First-principles data

We ran r2SCAN+rVV10 on AlSeBr (R3m, #160) and found that its computed minimum direct band gap is 3.21 eV and its computed electronic band gap Eg with SOC included is 3.04 eV.

When GaHf2NbO8 (I-42m, #121) is calculated with GGA-PBEsol, the computed minimum direct band gap is 2.88 eV.

We ran HSE on PdPt3Si4S4 (R3, #146) and found that its computed minimum direct band gap is 1.96 eV.

When Bi6TeO12 (C2/m, #12) is calculated with HSE, the computed minimum direct band gap is 3.69 eV.

We ran r2SCAN+U on MgCr2O(PO4)2 (Pnma) and found that its computed minimum direct band gap is 2.34 eV.

We ran HSE on GaSbSe (Pnma, #62) and found that its computed minimum direct band gap is 1.38 eV.

When CsSrAsSe4 (Pnma, #62) is calculated with r2SCAN+rVV10, the computed minimum direct band gap is 1.52 eV.

When BaSiO2(CN2) (Cm, #8) is calculated with PBE0, the computed minimum direct band gap is 6.21 eV, the computed electronic band gap Eg with SOC included is 6.15 eV, the density is 3.09 g/cm³ and the formation energy ΔEcp relative to the most competing phases is 64 meV/atom.

Experiment gives Bi2O2(TeO3) (Aem2) a band gap of 3.21 eV. When smirnite (Bi2O2(TeO3)) is calculated with HSE, the computed minimum direct band gap is 3.14 eV.

When Se8S (C2, #5) is calculated with HSE, the computed minimum direct band gap is 1.65 eV.

Measurements on ZnP2O6 (amorphous) find a density of 2.88 g/cm³ (melt-quenched glass). When ZnP2O6 (Cc) is calculated with HSE, the computed minimum direct band gap is 6.89 eV, the density is 2.98 g/cm³ and the formation energy ΔEcp relative to the most competing phases is -32 meV/atom.

When NiMn2O4 (P4122) is calculated with r2SCAN+U, the computed minimum direct band gap is 1.30 eV.